Ir5Ni3 (I-4m2), -2.4% biaxial strain in the (001) plane, other dimensions held / HISS+SOC / electronic DOS in a window of about ±0.2 eV centered on the Fermi energy: 0.794 states/eV per atom
tetragonal CrCoCuCd (P4/nmm, No. 129), on the lattice of CrCoCuIn / GGA-PBEsol / electronic DOS in a window of about ±0.2 eV centered on the Fermi energy: 1.241 states/eV per atom / spin polarization near the Fermi level: 59.15 % / maximum site-projected spin moment: 2.400 μB
body-centered cubic Sr, +1.5% biaxial strain in the (111) plane / r²SCAN+rVV10 / electronic DOS in a window of about ±0.2 eV centered on the Fermi energy: 1.564 states/eV per atom / Fermi velocity averaged over the Fermi surface: 2.938 10⁵ m/s / energy relative to the unstrained structure: 2.498 meV per atom / ⟨σ_∥⟩ (tension positive): 0.404 GPa
tetragonal LaOs2Ge2 (I4/mmm, No. 139), on the lattice of PuOs2Ge2 / GGA-PBEsol / electronic DOS in a window of about ±0.2 eV centered on the Fermi energy: 0.524 states/eV per atom
hexagonal MnCoGe (P-62m, No. 189) / PBEsol+SOC / electronic DOS in a window of about ±0.2 eV centered on the Fermi energy: 0.602 states/eV per atom / maximum site-projected spin moment: 3.098 μB / maximum absolute m_orb over all atomic sites: 0.037 μB [observed: MnCoGe (hexagonal Ni2In-type, P63/mmc): ordered moment = 2.4 μB (for Mn, NMR)]
Nb2GaC MAX phase (P63/mmc, No. 194) / HISS+SOC / electronic DOS in a window of about ±0.2 eV centered on the Fermi energy: 0.330 states/eV per atom
cubic HfPdPtAl (F-43m, No. 216) / SCAN / electronic DOS in a window of about ±0.2 eV centered on the Fermi energy: 0.484 states/eV per atom / Fermi velocity averaged over the Fermi surface: 5.592 10⁵ m/s
monoclinic HgBiSb (C2/m, No. 12) / GGA-PBEsol / electronic DOS in a window of about ±0.2 eV centered on the Fermi energy: 0.343 states/eV per atom
monoclinic La2Mo2Al2C (C2/m, No. 12) / GGA-PBEsol / electronic DOS in a window of about ±0.2 eV centered on the Fermi energy: 0.735 states/eV per atom
tetragonal TiNb4C4 (I4/m, No. 87), -1% uniaxial strain along [110] / HLE17 / electronic DOS in a window of about ±0.2 eV centered on the Fermi energy: 0.452 states/eV per atom
Li2PbSi (F-43m) / mTASK / electronic DOS in a window of about ±0.2 eV centered on the Fermi energy: 0.217 states/eV per atom / Fermi velocity averaged over the Fermi surface: 5.641 10⁵ m/s
Nb4W2CoNi (R-3m), -1% biaxial strain in the (0001) plane / optPBE-vdW / electronic DOS in a window of about ±0.2 eV centered on the Fermi energy: 0.884 states/eV per atom / spin polarization near the Fermi level: 18.00 % / maximum site-projected spin moment: 0.972 μB
tetragonal Nb3Ru4Ti (I4/mmm, No. 139) / OFR2 / electronic DOS in a window of about ±0.2 eV centered on the Fermi energy: 0.914 states/eV per atom
tetragonal Sc2TiNbGe2 (P-4m2, No. 115), +3% biaxial strain in the (001) plane, other dimensions held / GGA-PBEsol / electronic DOS in a window of about ±0.2 eV centered on the Fermi energy: 0.803 states/eV per atom / energy relative to the unstrained structure: 23.17 meV per atom / ⟨σ_∥⟩ (tension positive): 6.778 GPa
Ti2Ir2Co2CdGa (P-4m2) / rVV10 / electronic DOS in a window of about ±0.2 eV centered on the Fermi energy: 0.439 states/eV per atom
InAl2B2BiSb4 (Imm2) / optPBE-vdW / electronic DOS in a window of about ±0.2 eV centered on the Fermi energy: 0.090 states/eV per atom